DFT results

With DFT (PBEsol), we obtain for Ru5 W3 [P-6m2] (remark: without LO-TO splitting) a top optical phonon of 231 cm⁻¹.

Calculations on Lu2TeS [R-3m] with SevenNet-l3i5 (machine-learned potential) (remark: without LO-TO splitting) yield a top optical phonon of 283 cm⁻¹.

With r2SCAN meta-GGA, we obtain for AlB2-type CaSi₂ (at 2.5 GPa) (remark: without LO-TO splitting) a top optical phonon of 454 cm⁻¹. In the lab, CaSi2 (layered Zintl phase, R-3m) at ambient pressure shows a highest zone-centre phonon of 415 cm⁻¹ (powder, Raman spectroscopy).

Calculations on Al1 As1 Ga2 P2 [P-3m1] (on the lattice of In2AlP2As) with r2SCAN meta-GGA (remark: without LO-TO splitting) yield a top optical phonon of 228 cm⁻¹.

With r2SCAN meta-GGA, we obtain for CsAuCdSe2 [Cmme] (+1.5% biaxial strain in the (001) plane, other dimensions held) (remark: without LO-TO splitting) a top optical phonon of 227 cm⁻¹.

Calculations on Ag1 Ir1 S2 [R3m] (on the lattice of KIrS2) with r2SCAN meta-GGA (remark: without LO-TO splitting) yield a top optical phonon of 307 cm⁻¹.

Calculations on RbTaO3 [Pm-3m] with r²SCAN+D3(BJ) (remark: without LO-TO splitting) yield a top optical phonon of 494 cm⁻¹.

Calculations on Al1 As3 B2 [I-4m2] with r2SCAN meta-GGA (remark: without LO-TO splitting) yield a top optical phonon of 658 cm⁻¹.